First-principles data

PBEsol run on tetragonal barium molybdate finished: bulk modulus = 64 GPa [experiment: bulk modulus = 56 GPa (scheelite, high-pressure synchrotron powder X-ray diffraction)]
r2SCAN+D3(BJ) run on Ga7AlS8 (P3m1, trigonal) finished: calculated band gap = 1.7 eV